{"formula": "cubic boron arsenide", "sg": "F-43m", "xc": "GGA-PBEsol", "mean phonon thermal conductivity κph at a temperature of 300 K [W/(m K)]": 1172, "average lattice thermal conductivity of the isotopically pure crystal at room temperature [W/(m K)]": 1338, "experimental value": "thermal conductivity 1300 W/(m K) (cubic)"}
{"formula": "zinc-blende aluminium phosphide", "sg": "F-43m", "case": "at a pressure of 6 GPa", "xc": "GGA-PBEsol", "mean phonon thermal conductivity κph at a temperature of 300 K [W/(m K)]": 88.69, "average lattice thermal conductivity of the isotopically pure crystal at room temperature [W/(m K)]": 88.69, "experimental value": "AlP (F-43m) at ambient pressure: thermal conductivity 0.9 W/(cm K), or 90 W/(m K) (300 K)"}
{"formula": "alpha-quartz silicon dioxide", "sg": "P3121", "case": "(0001)-plane biaxial strain: +0.5%", "xc": "PET-OMat-S+D3(BJ) (machine-learned potential)", "mean phonon thermal conductivity κph at a temperature of 300 K [W/(m K)]": 7.671, "lattice thermal conductivity κ⊥ (normal to c) at room temperature [W/(m K)]": 5.692, "lattice thermal conductivity κL along c at room temperature [W/(m K)]": 11.63, "average lattice thermal conductivity of the isotopically pure crystal at room temperature [W/(m K)]": 7.690, "experimental value": "unstrained SiO2 (P3121): thermal conductivity 10.4 W/(m K) (single crystal, along c, 300 K, TPRC recommended value from compiled measurements); unstrained SiO2 (alpha-quartz, P3121): thermal conductivity 7.69 W/(m K) (polycrystal, 298 K); unstrained SiO2 (quartz, P3121): thermal conductivity 0.0621 W/(cm K) (single crystal, in the basal plane, 300 K, recommended values, high purity)"}
{"formula": "AlB2N3", "sg": "I-4m2", "xc": "PET-OMat-S (machine-learned potential)", "mean phonon thermal conductivity κph at a temperature of 300 K [W/(m K)]": 164.1, "lattice thermal conductivity κ⊥ (normal to c) at room temperature [W/(m K)]": 190.7, "average lattice thermal conductivity of the isotopically pure crystal at room temperature [W/(m K)]": 175.6}
{"formula": "wurtzite aluminum nitride", "sg": "P63mc", "xc": "PET-OMAD-S (machine-learned potential)", "mean phonon thermal conductivity κph at a temperature of 300 K [W/(m K)]": 277.4, "lattice thermal conductivity κ⊥ (normal to c) at room temperature [W/(m K)]": 287.6, "lattice thermal conductivity κL along c at room temperature [W/(m K)]": 256.9, "average lattice thermal conductivity of the isotopically pure crystal at room temperature [W/(m K)]": 277.7, "experimental value": "thermal conductivity 2.85 W/(cm K), or 285 W/(m K) (wurtzite, 300 K, highest measured value), thermal conductivity 170 W/(m K) (manufacturer's data), thermal conductivity 180 W/(m K) (ceramic, sintered)"}
{"formula": "CaCdC2O6", "sg": "R-3", "xc": "PET-OMAD-S (machine-learned potential)", "mean phonon thermal conductivity κph at a temperature of 300 K [W/(m K)]": 3.204, "lattice thermal conductivity κ⊥ (normal to c) at room temperature [W/(m K)]": 3.372, "lattice thermal conductivity κL along c at room temperature [W/(m K)]": 2.869, "average lattice thermal conductivity of the isotopically pure crystal at room temperature [W/(m K)]": 3.228}
{"formula": "ScAlN2", "sg": "R-3m", "xc": "PET-OMAD-S (machine-learned potential)", "mean phonon thermal conductivity κph at a temperature of 300 K [W/(m K)]": 24.14, "lattice thermal conductivity κ⊥ (normal to c) at room temperature [W/(m K)]": 24.64, "lattice thermal conductivity κL along c at room temperature [W/(m K)]": 23.15, "average lattice thermal conductivity of the isotopically pure crystal at room temperature [W/(m K)]": 24.15}
{"formula": "wurtzite zinc sulphide", "sg": "P63mc", "xc": "PET-OMAD-S (machine-learned potential)", "mean phonon thermal conductivity κph at a temperature of 300 K [W/(m K)]": 40.25, "lattice thermal conductivity κ⊥ (normal to c) at room temperature [W/(m K)]": 40.60, "lattice thermal conductivity κL along c at room temperature [W/(m K)]": 39.54, "average lattice thermal conductivity of the isotopically pure crystal at room temperature [W/(m K)]": 45.67, "experimental value": "ZnS (F-43m): thermal conductivity 27 W/(m K) (300 K); ZnS (phase not stated): thermal conductivity 27.2 W/(m K) (293 K); ZnS (wurtzite, P63mc): thermal conductivity 27 W/(m K) (in the basal plane)"}
{"formula": "K4BeP2", "sg": "R-3m", "xc": "PET-OMAD-S (machine-learned potential)", "mean phonon thermal conductivity κph at a temperature of 300 K [W/(m K)]": 1.062, "lattice thermal conductivity κ⊥ (normal to c) at room temperature [W/(m K)]": 1.075, "lattice thermal conductivity κL along c at room temperature [W/(m K)]": 1.036, "average lattice thermal conductivity of the isotopically pure crystal at room temperature [W/(m K)]": 1.063}
{"formula": "K4HgP2", "sg": "R-3m", "xc": "PET-OMAD-S (machine-learned potential)", "mean phonon thermal conductivity κph at a temperature of 300 K [W/(m K)]": 0.927, "lattice thermal conductivity κ⊥ (normal to c) at room temperature [W/(m K)]": 0.896, "lattice thermal conductivity κL along c at room temperature [W/(m K)]": 0.991, "average lattice thermal conductivity of the isotopically pure crystal at room temperature [W/(m K)]": 0.929}
{"formula": "CaMg2Sb2", "sg": "P-3m1", "case": "at 2 GPa", "xc": "PET-OMAD-S (machine-learned potential)", "mean phonon thermal conductivity κph at a temperature of 300 K [W/(m K)]": 6.013, "lattice thermal conductivity κ⊥ (normal to c) at room temperature [W/(m K)]": 5.876, "lattice thermal conductivity κL along c at room temperature [W/(m K)]": 6.285, "average lattice thermal conductivity of the isotopically pure crystal at room temperature [W/(m K)]": 6.084, "experimental value": "CaMg2Sb2 (P-3m1) at ambient pressure: thermal conductivity 4.55 W/(m K) (polycrystal, 295 K, laser flash)"}
{"formula": "Al3P2Sb", "sg": "P3m1", "xc": "PET-OMat-S (machine-learned potential)", "mean phonon thermal conductivity κph at a temperature of 300 K [W/(m K)]": 24.14, "lattice thermal conductivity κ⊥ (normal to c) at room temperature [W/(m K)]": 29.48, "lattice thermal conductivity κL along c at room temperature [W/(m K)]": 13.46, "average lattice thermal conductivity of the isotopically pure crystal at room temperature [W/(m K)]": 24.36}
{"formula": "lanthanum fluoride sulfide", "sg": "P4/nmm", "case": "(001)-plane biaxial strain: +1.5%", "xc": "PET-MAD-S 1.6 (machine-learned potential)", "mean phonon thermal conductivity κph at a temperature of 300 K [W/(m K)]": 3.830, "lattice thermal conductivity κ⊥ (normal to c) at room temperature [W/(m K)]": 3.895, "lattice thermal conductivity κL along c at room temperature [W/(m K)]": 3.702, "average lattice thermal conductivity of the isotopically pure crystal at room temperature [W/(m K)]": 3.835}
{"formula": "BN", "sg": "F-43m", "xc": "GGA-PBEsol", "mean phonon thermal conductivity κph at a temperature of 300 K [W/(m K)]": 876.5, "average lattice thermal conductivity of the isotopically pure crystal at room temperature [W/(m K)]": 1842, "experimental value": "thermal conductivity 740 W/(m K) (cubic, 296 K)"}
{"formula": "SrMg2N2", "sg": "P-3m1", "case": "under uniaxial strain of -1.6% in the [11-20] direction", "xc": "PET-MAD-S 1.6 (machine-learned potential)", "mean phonon thermal conductivity κph at a temperature of 300 K [W/(m K)]": 10.48, "lattice thermal conductivity κ⊥ (normal to c) at room temperature [W/(m K)]": 11.66, "lattice thermal conductivity κL along c at room temperature [W/(m K)]": 8.138, "average lattice thermal conductivity of the isotopically pure crystal at room temperature [W/(m K)]": 10.64}
{"formula": "In3AlN4", "sg": "P3m1", "xc": "PET-MAD-S 1.6 (machine-learned potential)", "mean phonon thermal conductivity κph at a temperature of 300 K [W/(m K)]": 54.89, "lattice thermal conductivity κ⊥ (normal to c) at room temperature [W/(m K)]": 61.58, "lattice thermal conductivity κL along c at room temperature [W/(m K)]": 41.50, "average lattice thermal conductivity of the isotopically pure crystal at room temperature [W/(m K)]": 55.25}
{"formula": "hexagonal zinc telluride", "sg": "P63mc", "case": "at a pressure of 6 GPa", "xc": "PET-OMAD-S (machine-learned potential)", "mean phonon thermal conductivity κph at a temperature of 300 K [W/(m K)]": 12.56, "lattice thermal conductivity κ⊥ (normal to c) at room temperature [W/(m K)]": 11.92, "lattice thermal conductivity κL along c at room temperature [W/(m K)]": 13.85, "average lattice thermal conductivity of the isotopically pure crystal at room temperature [W/(m K)]": 13.15, "experimental value": "ZnTe (F-43m) at ambient pressure: thermal conductivity 18 W/(m K) (300 K); ZnTe (cubic, F-43m) at ambient pressure: thermal conductivity 0.18 W/(cm K) (300 K)"}
{"formula": "Cd3S2Se", "sg": "I-4m2", "xc": "PET-MAD-S 1.6 (machine-learned potential)", "mean phonon thermal conductivity κph at a temperature of 300 K [W/(m K)]": 7.491, "lattice thermal conductivity κ⊥ (normal to c) at room temperature [W/(m K)]": 7.981, "average lattice thermal conductivity of the isotopically pure crystal at room temperature [W/(m K)]": 7.698}
{"formula": "rutile zinc difluoride", "case": "at a pressure of 3 GPa", "xc": "PET-MAD-S 1.6 (machine-learned potential)", "mean phonon thermal conductivity κph at a temperature of 300 K [W/(m K)]": 5.864, "lattice thermal conductivity κ⊥ (normal to c) at room temperature [W/(m K)]": 5.314, "lattice thermal conductivity κL along c at room temperature [W/(m K)]": 6.963, "average lattice thermal conductivity of the isotopically pure crystal at room temperature [W/(m K)]": 5.910}
{"formula": "zinc-blende ZnSe", "sg": "F-43m", "xc": "PET-OMat-S (machine-learned potential)", "mean phonon thermal conductivity κph at a temperature of 300 K [W/(m K)]": 15.86, "average lattice thermal conductivity of the isotopically pure crystal at room temperature [W/(m K)]": 16.70, "experimental value": "thermal conductivity 13.3 W/(m K) (295 K)"}
{"formula": "KSnSb", "sg": "P63mc", "xc": "GGA-PBEsol", "mean phonon thermal conductivity κph at a temperature of 300 K [W/(m K)]": 1.889, "lattice thermal conductivity κ⊥ (normal to c) at room temperature [W/(m K)]": 2.228, "lattice thermal conductivity κL along c at room temperature [W/(m K)]": 1.211, "average lattice thermal conductivity of the isotopically pure crystal at room temperature [W/(m K)]": 1.909}
{"formula": "sphalerite-type cadmium telluride", "xc": "GGA-PBEsol", "mean phonon thermal conductivity κph at a temperature of 300 K [W/(m K)]": 6.021, "average lattice thermal conductivity of the isotopically pure crystal at room temperature [W/(m K)]": 6.165, "experimental value": "thermal conductivity 6.3 W/(m K) (cubic, 300 K)"}
{"formula": "2H-CuYO2", "sg": "P63/mmc", "xc": "PET-OMat-S (machine-learned potential)", "mean phonon thermal conductivity κph at a temperature of 300 K [W/(m K)]": 16.99, "lattice thermal conductivity κ⊥ (normal to c) at room temperature [W/(m K)]": 14.10, "lattice thermal conductivity κL along c at room temperature [W/(m K)]": 22.77, "average lattice thermal conductivity of the isotopically pure crystal at room temperature [W/(m K)]": 17.10}
{"formula": "cubic cadmium sulphide", "sg": "F-43m", "case": "at a pressure of 2 GPa", "xc": "PET-MAD-S 1.6 (machine-learned potential)", "mean phonon thermal conductivity κph at a temperature of 300 K [W/(m K)]": 10.68, "average lattice thermal conductivity of the isotopically pure crystal at room temperature [W/(m K)]": 11.14, "experimental value": "CdS (P63mc) at ambient pressure: thermal conductivity 20 W/(m K) (283 K, handbook value)"}